| crystal | space group | case | method | remark | result | experimental value |
|---|---|---|---|---|---|---|
| tetragonal lanthanum dicarbide | - | neutral C self-interstitial, calculated in a cell of 24 atoms | r²SCAN | - | electronic density of states near the Fermi level (within about 0.4 eV) 0.329 states/eV per atom | - |
| zinc-blende silicon carbide | - | (110) face, H-passivated thin film, t = 10.8 Å | PET-MAD-S 1.6 (machine-learned potential) | - | surface energy referenced to the bulk and molecular H₂ 0.072 J m⁻² | - |
| Zn₂SnGeO₆ | R3 | substitutional Ga on the Zn site (3-fold site), 1 out of 8 | LDA | - | lattice constant a 5.140 Å; c-axis lattice parameter 13.66 Å; ⟨dNN⟩ (dopant site, 3-fold coordination) 1.931 Å; ΔV_atom/V_atom 0.591 % | - |
| CdInAlO₄ | Imma | substitutional Ga on the Cd site, 1 out of 4 | PBEsol+D3 | - | ΔE_sub 0.03 eV | - |
| MoAl₅ | P6₃22 | neutral H at an interstitial site, calculated in a cell of 36 atoms | r²SCAN | - | electronic density of states near the Fermi level (within about 0.4 eV) 0.192 states/eV per atom | - |
| Sc2F3Br3 | - | Te substituting for Br in a sheet, 1 in 12 | PBE | doubtful | conduction band minimum below the vacuum level 4.69 eV | - |
| Hf₂SnGeO₈ | Immm | neutral missing O atom (next to 1 Ge, 1 Hf and 1 Sn), 36-atom supercell, referenced to the pure elements | PBEsol | - | formation enthalpy 4.31 eV | - |
| SnPtS₄ | P2/m | - | PBE+D3(BJ) | - | hole effective mass (harmonic mean over directions) 0.503 mₑ; shear modulus (VRH average) 30.32 GPa; isotropic Young's modulus in the Voigt–Reuss–Hill (VRH) scheme 74.38 GPa; polycrystalline Poisson's ratio ν (Hill average) 0.227 | - |
| zirconium titanate (ZrTiO₄) | Pmma | (100) face, film 9.7 angstroms in thickness | LDA | - | conduction band minimum below the vacuum level 4.62 eV | - |
| SrAlGeH | P3m1 | (112̄0) face, film 4.2 angstroms in thickness | PBEsol | - | film thickness (nucleus to nucleus) 4.538 Å; shortest interatomic distance d_min 1.684 Å | - |
| Ag3Ir | Pm-3m | - | PET-OMat-S (machine-learned potential) | - | ΔHf 0.40 eV per atom | - |
| B1 hafnium nitride | - | neutral missing N atom, 32-atom cell, N-rich growth conditions | r²SCAN | doubtful | formation enthalpy 3.22 eV | - |
| byströmite (magnesium antimonate) | - | (100) face, film 7.1 angstroms in thickness | MS2 | - | conduction band minimum below the vacuum level 6.18 eV | - |
| GeSi2N4 | Pm | - | PBE | - | mean separation ⟨d⟩ between germanium and its 4 closest neighbors 1.838 Å | - |
| BaCaRu2O6 | Fm-3m | - | PW91 | - | electronic density of states near the Fermi level (within about 0.4 eV) 0.654 states/eV per atom | - |
| B2 RuTi | Pm-3m | - | PBEsol | - | ΔHf -0.74 eV per atom | formation enthalpy -154 kJ/mol (by calorimetry) |
| Mg₄SiGe | P4/mmm | neutral antisite Mg on the Si sublattice, 24-atom supercell, referenced to the pure elements | SevenNet-0 (machine-learned potential) | - | formation enthalpy 1.80 eV | - |
| Y3NbO7 | Cmcm | - | MACE-MPA-0 (machine-learned potential) | - | ΔHf -3.45 eV per atom | - |
| tungsten mononitride (WN) | P6₃mc | (101̄0) face, film 5.1 angstroms in thickness | PBEsol | - | work function φ 5.21 eV | WN (phase not stated): work function 5 eV |
| K2NiF4-type barium orthoplumbate | - | (001) face, film 19.9 angstroms in thickness | LDA | - | valence band maximum below the vacuum level 3.82 eV | - |
| NbMoSSe₃ | P3m1 | substitutional Cl on the S site (next to 3 Nb), 1 out of 6 | GFN1-xTB (tight binding) | doubtful: it relaxed to a cell whose proportions differ from the given one's by over 8% | electronic density of states near the Fermi level (within about 0.4 eV) 0.482 states/eV per atom | - |
| 3R-MoSSe | R3m | - | LDA | doubtful: it includes the strain energy of another functional's geometry | ΔHf -0.94 eV per atom | - |
| Hf4SiGe3O16 | P-43m | - | PBE | - | average electron effective mass 0.72 mₑ | - |
| AlGaZnO₄ | Imma | - | PBE+D3(BJ) | doubtful: it includes the strain energy of another functional's geometry | ΔHf -2.24 eV per atom | - |
| In₂Al₃As₅ | Cm | neutral antisite In on the Al sublattice (site 2 of 3), 30-atom supercell, referenced to the pure elements | PBEsol | doubtful | formation enthalpy 0.42 eV | - |
| Ta₃NbW₄ | Pmmm | - | optB88-vdW | - | calculated bandgap energy 0.00 eV | - |
| ZrNBr | Pmmn | - | PBE+D3(BJ) | - | calculated minimum direct energy gap 1.810 eV | - |
| cuprite-type silver oxide | - | - | PBE | - | incompressibility 70 GPa | - |
| L10 TiGa | P4/mmm | (110) face, film 15.7 angstroms in thickness | PBEsol | - | electronic density of states near the Fermi level (within about 0.2 eV) 0.869 states/eV per atom | - |
| GeSn₇ | P4̄3m | substitutional In on the Ge site, 1 out of 4 | PET-OMat-S (machine-learned potential) | - | ΔE_sub -0.10 eV | - |
| Ga2NAs | P-4m2 | - | PBEsol | - | calculated bandgap energy 0.00 eV | - |
| Ta₃NbC₄ | R3̄m | neutral missing Ta atom (site 1 of 2), 32-atom supercell, referenced to the pure elements | PBE | - | formation enthalpy 4.31 eV | - |